DFT results

According to DFT-LDA, orthorhombic Co1 Ni1 (Pmma, orthorhombic) (at 20 GPa) (remark: doubtful) has an E<sub>MAE</sub> (easy axis > 0) of -0.007 meV per atom and an E<sub>MCA</sub>/V (easy axis positive) of -0.118 MJ/m³. Experimentally, Co0.5Ni0.5 (alloy, Fm-3m) at ambient pressure has a magnetic anisotropy constant of -0.0108 MJ/m³ (293 K, K1; composition in %).
According to DFT (PBEsol), monoclinic Mo1 O6 Sr3 (P2<sub>1</sub>/c, monoclinic) has a theoretical lowest direct bandgap of 2.549 eV.
According to r2SCAN meta-GGA, trigonal Ag1 Cs1 F6 Pt1 (P312, trigonal) (fixed RbAgPtF<sub>6</sub> cell) has a mean distance to the closest neighbouring atom of 2.099 Å and an avg. NN distance at the Cs site (6 neighbors) of 2.821 Å.
According to revPBE0, monoclinic Al1 As5 B2 Ga2 (Cm, monoclinic) (Cm-type order, 50% pairs of dissimilar atoms) (remark: doubtful: it includes the strain energy of another functional's geometry) has an energy relative to the Cm ordering with 42% unlike pairs of -0.334 meV per atom.
At the DFT (PBEsol) level, orthorhombic N1 Sc3 Zn1 (Cmcm, orthorhombic) shows a density of electronic states g(E) within roughly 0.2 eV on either side of the Fermi level of 0.961 states/eV per atom.
According to AM05, trigonal Ba1 Br1 O6 Rh1 (P312, trigonal) (remark: doubtful: it includes the strain energy of another functional's geometry) has a ΔH<sub>f</sub> of -0.81 eV atom⁻¹.
At the optB88-vdW level, SiO2 (P6222) (+0.8% uniaxial strain along [0001]) shows an atomic volume of 13.8 Å³/atom. Measurements on unstrained SiO2 (P6222) find a volume of 13.23 Å³/atom (diffraction).
According to r2SCAN meta-GGA, orthorhombic Al5 Ga3 N8 (C222, orthorhombic) has a density ρ of 5.452 g/cm³, a mean distance to the closest neighbouring atom of 2.027 Å, a unit-cell edge length a of 5.810 Å, a lattice parameter b of 8.229 Å, a lattice constant c of 5.811 Å and an avg. NN distance at the Al site (6 neighbors) of 2.042 Å.
According to PBEsol+DMFT, monoclinic Cu1 F3 (C2/m, monoclinic) (strained +1.5% in shear between [010] and [001]) has a maximum dynamically screened moment of a d shell in the paramagnetic state of 1.800 μB and a maximum short-time (τ = 0) d-shell moment of 1.846 μB.
At the HSE06 hybrid DFT level, tetragonal Al4 Fe5 Si1 (P4/mmm, tetragonal) shows a theoretical bandgap of 0.00 eV.
According to r2SCAN meta-GGA, orthorhombic Ga1 In3 S2 Te2 (F222, orthorhombic) (at 1.5 GPa) has a unit-cell edge length a of 6.901 Å, a lattice parameter b of 11.18 Å, a lattice constant c of 11.41 Å, a density ρ of 5.531 g/cm³, a mean distance to the closest neighbouring atom of 2.791 Å and a distance from gallium to the closest atom in its first coordination shell of 3.367 Å.
At the DFT (PBEsol) level, cubic Ge1 Hf1 O3 (Pm-3m, cubic) (at 9 GPa) shows an electron effective mass of 0.27 m0.
According to BEEF-vdW, V2CrFe (Fm-3m) (+1.5% shear strain between [110] and [001]) has a density of electronic states g(E) within roughly 0.2 eV on either side of the Fermi level of 0.532 states/eV per atom, an average v<sub>F</sub> of 2.608 10⁵ m/s, an energy difference ΔE with respect to the unstrained lattice of 0.657 meV per atom and a shear stress of 1.193 GPa.
According to DFT (PBEsol), tetragonal Al1 Ir1 Rh1 Zn1 (P4<sub>2</sub>22, tetragonal) has a ΔH<sub>f</sub> of -0.68 eV atom⁻¹.
At the HSE06 hybrid DFT level, monoclinic Ba1 Pt4 Sr3 Te4 (C2/m, monoclinic) ([010] axis strained uniaxially by -0.5%) shows a theoretical bandgap of 0.00 eV.
At the r2SCAN meta-GGA level, SrMn3O4 (P4/mmm) (on the lattice of SrCu3O4) shows a density of electronic states g(E) within roughly 0.2 eV on either side of the Fermi level of 0.309 states/eV per atom and a largest on-site spin moment of 3.687 μB.
At the DFT (PBEsol) level, orthorhombic Ir2 Pd3 Ru1 Si3 (Amm2, orthorhombic) shows a density of electronic states g(E) within roughly 0.4 eV on either side of the Fermi level of 0.677 states/eV per atom.
At the SG4 level, orthorhombic Cd1 N2 Ti1 (Pna2<sub>1</sub>, orthorhombic) (remark: doubtful: it includes the strain energy of another functional's geometry) shows a ΔH<sub>f</sub> of -0.66 eV atom⁻¹.
According to HSE06 hybrid DFT, rutile-type PdF<sub>2</sub> (P4<sub>2</sub>/mnm, tetragonal) (initial structure: rutile) has a theoretical bandgap of 0.00 eV.
At the optB88-vdW+SOC level, tetragonal Ce1 Si2 (I4<sub>1</sub>/amd, tetragonal) shows a theoretical bandgap of 0.00 eV. When it is measured, the band gap is 0 eV (a metal, no gap).
According to HSE03, monoclinic Bi1 Ge1 Sc1 Se2 Y3 (Pm, monoclinic) has an atomic volume of 25.4 Å³/atom.
According to r2SCAN meta-GGA, orthorhombic Co3 Hg1 Zn2 Zr3 (Amm2, orthorhombic) (Amm2-type order, 33% pairs of dissimilar atoms) has a density of electronic states g(E) within roughly 0.4 eV on either side of the Fermi level of 0.751 states/eV per atom, an electron spin polarization in an energy window around E<sub>F</sub> of -13.02 % and a largest on-site spin moment of 0.880 μB.
According to PET-OMat-S (machine-learned potential), tetragonal Co5 P2 Y2 (P4/mmm, tetragonal) has a bulk modulus of 123 GPa.
At the DFT (PBEsol) level, cubic Cd1 Ir1 Rh1 Ti1 (F-43m, cubic) shows a ΔH<sub>f</sub> of -0.47 eV atom⁻¹.